formula, symmetry, system, observed, functional, result
Mn3OF5, "C2/m, #12", -, -, r2SCAN+U, degree of spin polarisation of a current flowing in the best direction 0.0 %; maximum altermagnetic spin splitting 0.00 eV; average altermagnetic spin splitting 0.000 eV
K2SiO3, "Cmcm, #63", -, K2SiO3 (phase not stated): formation enthalpy -365.9 kcal/mol (298 K), r2SCAN+rVV10, ΔEf -2.56 eV atom⁻¹
actinium ruthenium germanide (AcRu2Ge2), "I4/mmm, #139", -, -, r2SCAN, net magnetic moment μ 0.00 Bohr magnetons per atom
calcium gold fluoride (CaAu2F12), "P-4m2, #115", -, -, DD-r2SCANH with spin-orbit coupling, difference between the lowest direct and fundamental band gaps (E_dir − Eg) in DD-r2SCANH 0.10 eV
calcium mercury iron oxide (Ca4Hg3Fe2O10), "R-3m, #166", -, -, PBEsol, largest local moment 3.09 μB; μ0M 0.00 T
calcium nickel boride (CaNi3B2), "P6222, #180", -, -, PBE, theoretical energy gap 0.00 eV
Sr8NiSi, P4/nmm, -, -, r2SCAN, V/N 45.7 A^3/atom
ZrScAsTe, "P63mc, #186", -, -, r2SCAN, net magnetic moment μ 0.00 Bohr magnetons per atom
CsIrO4, C2/c, -, -, DD-r2SCANH with spin-orbit coupling, difference between the lowest direct and fundamental band gaps (E_dir − Eg) in DD-r2SCANH 0.03 eV
calcium bismuth oxide (CaBi5O12), "P-31m, #162", -, -, "the learned potential PET-MAD, at its own relaxed structure and not DFT's", volume V after geometry optimisation with a machine-learned force field 15.03 A^3/atom; formation energy ΔEf with structures relaxed and evaluated by a machine-learned interatomic potential -1.248 eV atom⁻¹; ΔE_MLIP vs. competing phases (all phases MLIP-relaxed) 53 meV atom⁻¹
LiSO3F, "C2/m, #12", -, -, r2SCAN, theoretical energy gap 6.80 eV
trirutile-type Al2TeO6, -, -, -, PBE, theoretical density 5.13 g cm⁻³; energy relative to competing phases -102 meV atom⁻¹; cohesive energy (E_coh) 5.21 eV atom⁻¹
MgVSi2O6, C2/c, -, -, "PBEsol+DMFT at 600 K, paramagnetic", "largest equal-time local moment ⟨m_z²⟩^(1/2) from dynamical mean-field theory (DMFT) 3.01 μB; max. long-lived local moment mz (DMFT, PM phase) 2.9 μB; theoretical energy gap of the paramagnetic state from dynamical mean-field theory 3.1 eV"
sodium silver zirconium fluoride (NaAgZr2F11), "C2/m, #12", -, -, r2SCAN, net magnetic moment μ 0.00 Bohr magnetons per atom
cesium strontium iodide (CsSrI3), "Cmcm, #63", -, -, vdW-DF3-opt2, ΔEf -1.71 eV atom⁻¹
V4SeS3, Pmm2, -, -, r2SCAN, net magnetic moment μ 0.00 Bohr magnetons per atom
WHBr2, Cmcm, -, -, r2SCAN+U+rVV10, theoretical density 6.08 g cm⁻³; energy relative to competing phases 140 meV atom⁻¹
barium lanthanum fluoride (BaLaF5), "I41md, #109", -, -, r2SCAN, ΔEf -4.34 eV atom⁻¹
MgSe, P42/mnm, -, -, derived from G0W0 from HSE06, ΔEg (G₀W₀ − HSE06) 1.14 eV
W2Te3S, "P1, #1", no spin, -, r2SCAN+rVV10, theoretical density 8.92 g cm⁻³; cohesive energy (E_coh) 4.83 eV atom⁻¹
copper mercury indium selenide (CuHg2InSe4), "I-42m, #121", share: 30, -, HSE06 with 30% exact exchange, band gap calculated using HSE06 with 30% Hartree–Fock exchange 0.43 eV
manganese nickel copper silicide (Mn4Ni3Cu3Si2), "Amm2, #38", -, -, r2SCAN, largest local moment 3.93 μB; μ0M 0.00 T; Fermi-level spin polarization magnitude 0.0 %; energy advantage of parallel spin alignment over the best alternative arrangement -127 meV per magnetic atom
strontium nickel hydride (Sr2NiH5), "Pmn21, #31", -, -, HSE06, theoretical energy gap 1.82 eV
titanium oxide (Ti6O), "P-31c, #163", -, volume 15.49 Å³/atom (diffraction), PBE, V/N 15.4 A^3/atom
RhPS, "Pca21, #29", -, -, PBE, ΔEf -0.76 eV atom⁻¹
BaSO4, F-43m, -, BaSO4 (Pnma): formation enthalpy -1464.4 kJ/mol (298 K), r2SCAN, ΔEf -2.30 eV atom⁻¹
Cr2Nb4O13, C2/m, -, -, r2SCAN+U, theoretical density 4.57 g cm⁻³; energy relative to competing phases 8 meV atom⁻¹
Te2SO7, Pmn21, -, volume 14.33 Å³/atom (diffraction), r2SCAN, V/N 14.3 A^3/atom
Cu3MoO6, P1, -, -, r2SCAN, ΔEf -1.21 eV atom⁻¹
GaMnAsTe, "P-4m2, #115", -, -, r2SCAN, V/N 26.1 A^3/atom
SrCdSbH, P63mc, -, -, r2SCAN, theoretical density 5.42 g cm⁻³; cohesive energy (E_coh) 2.57 eV atom⁻¹
Bi2GdO4F, "P2/m, #10", -, -, r2SCAN, net magnetic moment μ 0.00 Bohr magnetons per atom